| Formula | Symmetry | System | Method | Remark | Result | experiment |
|---|---|---|---|---|---|---|
| Nb9Fe2Ru | C2/m | +1% biaxial strain in the (001) plane | DFT-HSE06 | - | V/N 16.2 Å^3/atom | - |
| ordered CaMgAu2Al0.5Ga0.5 | C222, no. 21 | - | PET-OMat-S (machine-learned potential) | - | bulk modulus 63 GPa | - |
| Ti3ZnIn2 | P4/mmm, no. 123 | - | r2SCAN+SOC | - | V/N 17.7 Å^3/atom | - |
| CaO2 | Immm, no. 71 | under 2.5 GPa pressure | HSEsol | - | computed band gap 3.95 eV | - |
| BaAu2P4 | Fddd, no. 70 | - | r2SCAN+rVV10 | - | V/N 22.6 Å^3/atom | volume 22.54 Å³/atom (293 K, diffraction) |
| FeIn3 | P42/mnm, no. 136 | - | DFT-PBEsol | - | V/N 20.4 Å^3/atom | - |
| NaIrF6 | R-3, no. 148 | - | LDA+U | - | DOS within ~0.2 eV of EF 0.913 states/eV per atom; spin polarization around the Fermi energy -99.95 %; largest local spin magnetic moment μ_spin 1.228 μ_B | - |
| Ca2SnSe3 | Immm | - | r2SCAN+D3(BJ)-ATM | - | average high-frequency dielectric constant 8.981; isotropically averaged refractive index n(λ → ∞) 2.997 | - |
| Ti2AlN | R3m, no. 160 | - | DFT-r2SCAN | - | unit-cell parameter a 2.968 Å; cell parameter along the c axis 20.57 Å; theoretical density 4.340 g cm⁻³; mean nearest-neighbour distance 2.260 Å; average distance between N and its 6 nearest neighbours 2.075 Å | Ti2AlN (hexagonal H phase, P63/mmc): density 4.31 g/cm³ (298 K, calculated from lattice parameters) |
| FrPtF6 | R-3m, no. 166 | ε_biax = +2% in the (0001) plane | PET-MAD-S 1.6 (machine-learned potential) | doubtful: it relaxed to a cell whose proportions differ from the given one's by over 8% | strain energy per atom 1.836 meV atom⁻¹; avg. in-plane stress (+ = tension) 0.769 GPa | - |
| Ag2NaAsSe4 | I-4 | on the lattice of Ag2CuAsSe4 | DFT-r2SCAN | - | mean nearest-neighbour distance 2.415 Å; average distance from the Na site to its 4 nearest neighbors 2.628 Å | - |
| fergusonite LaNbO4 | C2/c, no. 15 | ε_biax = -1.2% in the (001) plane | DFT-r2SCAN | - | εs 23.2 | unstrained LaNbO4 (C2/c): static permittivity 19.3 (powder, microwave dielectric measurement) |
| BAs | R-3m, no. 166 | - | B1WC | - | computed minimum vertical band gap 2.885 eV | BAs (zinc blende, F-43m): smallest direct gap 4.12 eV (300 K, spectroscopic ellipsometry) |
| In2MnZnF6 | Fm-3m, no. 225 | ε_biax = -2% in the (110) plane | PBEsol+SOC | - | largest local spin magnetic moment μ_spin 4.532 μ_B; max. abs. orbital moment on a single atom 0.000 μ_B | - |
| ordered GaP0.5As0.5 | C2/m, no. 12 | - | TPSSh | - | computed minimum vertical band gap 1.283 eV | GaP0.5As0.5 (alloy, F-43m): smallest direct gap 2.04 eV (polycrystal, 1e+17 carriers per cm³, 300 K, electroreflectance) |
| Fr2ZnF5 | P4/mmm, no. 123 | uniaxial strain ∥ [110]: +1% | DFT-r2SCAN | - | lowest optical-branch frequency at the BZ center (negative for an imaginary mode) 43.56 1/cm | - |
| AgCuZnSiS4 | I-4, no. 82 | - | SOGGA11 | - | formation enthalpy -0.34 eV/atom | - |
| ordered Cd0.75Hg0.25S0.5Se0.5 | Pmm2, no. 25 | - | DFT-r2SCAN | - | harmonic mean of the directional hole effective masses 0.228 mₑ | - |
| AgCNS | Pnnm, no. 58 | ε_biax = +1.5% in the (001) plane | DFT-HSE06 | - | V/N 22.6 Å^3/atom | unstrained AgCNS (Pnnm): volume 20.16 Å³/atom (diffraction) |
| GaNbO4 | F-43m, no. 216 | - | DFT-PBEsol | - | εs 4.3 | - |
| IrPdCuGa | F-43m, no. 216 | - | rev-vdW-DF2 | - | bulk modulus 199 GPa | - |
| MgIn2SnO6 | P-3m1, no. 164 | - | r2SCAN+D3(BJ) | - | average electron effective mass 0.18 mₑ | - |
| Ti2W | I4/mmm | +3% biaxial strain in the (001) plane | DFT-r2SCAN | doubtful | longest Ti bond length in the first coordination shell 3.320 Å | - |
| Zr3Sn | Cmcm, no. 63 | - | DFT-PBEsol | - | V/N 21.5 Å^3/atom | Zr3Sn (Pm-3n): volume 22.31 Å³/atom (diffraction) |
| CsAuMgTe2 | Cmme, no. 67 | ε_biax = +1.5% in the (010) plane | DFT-HSE06 | without LO-TO splitting | highest-frequency Γ mode without LO–TO splitting 277 1/cm | - |
| Ti3MoRh2 | P4/mmm | - | DFT (LDA) | - | DOS within ~0.2 eV of EF 0.712 states/eV per atom | - |
| ZrTi2B2 | I4/mmm, no. 139 | - | DFT-r2SCAN | - | formation enthalpy -0.53 eV/atom | - |
| VPt3 | Pm-3m, no. 221 | uniaxial strain ∥ [111]: +2% | MN15-L | doubtful | net magnetic moment μ 0.36 μB/atom | unstrained VPt3 (Pm-3m): saturation moment per atom 0.025 μB (4.2 K, high-field magnetization to 150 kOe) |
| Ti6Nb3NiPd2 | Cmmm, no. 65 | under +2.25% shear between [100] and [001] | DFT-r2SCAN | - | mean nearest-neighbour distance 2.705 Å; smallest first-neighbour distance of nickel 2.680 Å; longest Ni bond length in the first coordination shell 2.758 Å | - |
| CaFeO4 | I41/a | - | MS-PBEl | - | harmonic mean of the directional hole effective masses 3.942 mₑ; largest local spin magnetic moment μ_spin 1.157 μ_B | - |
| Ca2SnF8 | C2/m | - | DFT-HSE06 | - | computed band gap 7.08 eV | - |
| CsGeSbBr6 | P312, no. 149 | - | PET-OMAD-S (machine-learned potential) | without LO-TO splitting | highest-frequency Γ mode without LO–TO splitting 188 1/cm | - |